Simulation summary

| crystal | space group | system | expt. | method | remark | result |
|---|---|---|---|---|---|---|
| Ca2Fe2OS2F2 | I4/mmm | - | - | PET-OMat-S (machine-learned potential) | - | C44 26.51 GPa; isotropic Poisson ratio (VRH) 0.292; polycrystalline P-wave velocity 5.713 km/s; polycrystalline shear wave velocity 3.097 km/s; elastic Debye temperature θ_D 410.9 K |
| BeAg2SiTe4 | I-42m | - | - | PET-OMAD-S (machine-learned potential) | - | B_0 51 GPa |
| Bi3InSe3Te3 | R3m | - | - | GFN1-xTB (tight binding) | - | V/N 27.8 A^3/atom |
| Si2GeSn | Cm | - | - | revTPSS | doubtful: it includes the strain energy of another functional's geometry | formation energy 0.19 eV per atom |
| Sn2PbSiO8 | C2/m | lattice parameters set to Sn2GeSiO8 values | - | DD-r2SCANH | - | computed smallest direct gap 4.262 eV |
| Pb2TiNbO6 | P4/mmm | -1% biaxial strain in the (001) plane | - | CHGNet 0.3.0 (machine-learned potential) | - | V/N 13.2 A^3/atom |
| Mg2ScZn | F-43m | - | - | PBEsol | without LO-TO splitting | highest-frequency Γ mode without LO–TO splitting 281 cm^-1 |
| LiRuAs2O6 | R3 | - | - | r²SCAN | not the ground state; doubtful | net magnetic moment μ 0.30 μB/atom |
| K2CdGeS4 | C2 | - | - | DD-RSH-CAM | - | computed smallest direct gap 4.235 eV |
| AgNCO | Cmcm | - | - | LDA | doubtful: it relaxed to a cell whose proportions differ from the given one's by over 8% | lowest ω_opt(Γ) (< 0 if imaginary) 19.11 cm^-1 |
| RbK2H2F | I4/mmm | - | - | TM | - | V/N 21.8 A^3/atom |
| ordered Mg0.25Cd0.75O | P-43m | uniaxial strain ε = -1.5% along [110] | - | HSE12 | - | lowest ω_opt(Γ) (< 0 if imaginary) 86.94 cm^-1 |
| RbB2NbO6 | R-3 | lattice parameters set to KB2NbO6 values | - | r²SCAN | without LO-TO splitting | highest-frequency Γ mode without LO–TO splitting 1257 cm^-1 |
| LiGaSe2 | P-4m2 | - | LiGaSe2 (Pna21): volume = 22.98 Å³/atom (diffraction) | r2SCAN+D3(BJ) | - | V/N 22.7 A^3/atom |
| indium(III) nitride | - | -3% (10-10) biaxial strain | - | PBEsol | - | energy relative to the unstrained structure 19.21 meV atom⁻¹; average in-plane stress (tensile positive) -6.584 GPa |
| rock-salt hafnium mononitride | - | - | - | AM05 | - | density of states N(E) averaged over approximately E_F ± 0.4 eV 0.292 states/eV per atom |
| LaTlS2 | R-3m | - | - | vdW-DF3-opt1 | - | lowest ω_opt(Γ) (< 0 if imaginary) 46.49 cm^-1 |
| Au3Ag4 | Immm | +2.4% uniaxial strain along [010] | - | r²SCAN | - | V/N 17.4 A^3/atom |
| NaRbTe | P-62m | - | - | N12 | - | computed bandgap 0.80 eV |
| NbHfC | P3m1 | lattice parameters set to NbWC values | - | optB88-vdW | - | density of states N(E) averaged over approximately E_F ± 0.2 eV 0.746 states/eV per atom; avg. Fermi velocity v_F 3.464 10⁵ m/s |
| Ti2CoAl3 | R-3m | - | - | HSE06 | - | lowest ω_opt(Γ) (< 0 if imaginary) 113.7 cm^-1 |
| wurtzite magnesium telluride | P63mc | +1.5% (0001) biaxial strain | unstrained MgTe (β, wurtzite, P63mc): band gap = 3.49 eV (direct) | HSE06 | - | computed bandgap 3.12 eV |
| Ca3VN3 | Cmcm | - | a = 8.544, b = 10.38, c = 5.064 Å (diffraction, on the paper's own axes) | r²SCAN | - | a-axis lattice constant 8.491 Å; unit-cell edge length b 10.33 Å; c-axis lattice parameter 5.051 Å; ρ 3.196 g/cc; mean distance to the closest neighbouring atom 2.074 Å |
| TiAl3-type TaPd3 | - | - | - | HSE06 | - | density of states N(E) averaged over approximately E_F ± 0.2 eV 0.273 states/eV per atom; avg. Fermi velocity v_F 6.835 10⁵ m/s |
| CsCl-type barium telluride | - | -1.5% (001) biaxial strain | - | PBEsol on HSE06 bands + spin-orbit coupling | - | μ_n (directional avg., T = 300 K) 61.70 cm² V⁻¹ s⁻¹; mean μ_e in the strained plane at room temperature 51.83 cm² V⁻¹ s⁻¹; mobility of electrons along the normal to the strained plane at room temperature 81.43 cm² V⁻¹ s⁻¹; p-type carrier mobility at room temperature (orientational average) 64.38 cm² V⁻¹ s⁻¹; μ_h (strain-plane average, 300 K) 77.94 cm² V⁻¹ s⁻¹; hole mobility perpendicular to the strained plane at room temperature 37.25 cm² V⁻¹ s⁻¹ |
| Ga8P3As4Sb | Pm | - | - | B3PW91 | - | computed bandgap 1.46 eV |
| NiCu4 | I4/m | +2.4% biaxial strain in the (001) plane, other dimensions held | - | r²SCAN | - | mean distance to the closest neighbouring atom 2.532 Å; shortest Cu nearest-neighbour distance 2.531 Å; maximum first-shell Cu–neighbour separation r_max 2.588 Å |
| KCdP | P-6m2 | - | - | PET-OMat-S (machine-learned potential) | - | C44 9.04 GPa; isotropic Poisson ratio (VRH) 0.248; polycrystalline P-wave velocity 3.863 km/s; polycrystalline shear wave velocity 2.237 km/s; elastic Debye temperature θ_D 240.0 K |
| ordered GaBr0.25Cl0.75 | Cm | - | - | r2SCAN+D3(BJ) | doubtful: it relaxed to a cell whose proportions differ from the given one's by over 8% | hole effective mass m_h* harmonically averaged over directions 0.213 m0; G_H 13.36 GPa; polycrystalline Young's modulus (Hill) 32.31 GPa; highest zone-center phonon frequency of the computed cell 331.1 cm^-1; isotropic Poisson ratio (VRH) 0.209 |
| SnPt2S2Se4 | C2 | - | - | r2SCAN+D3(BJ) | without LO-TO splitting | highest-frequency Γ mode without LO–TO splitting 318 cm^-1 |
| TaRh3 | P63/mmc | - | - | r²SCAN | - | ρ 14.09 g/cc; mean distance to the closest neighbouring atom 2.710 Å; a-axis lattice constant 5.498 Å; c-axis lattice parameter 4.409 Å; mean distance between the rhodium site and the 12 closest atoms 2.731 Å |
| NaPt2Se3 | R-3m | - | - | AK13 | - | hole effective mass m_h* harmonically averaged over directions 0.908 m0 |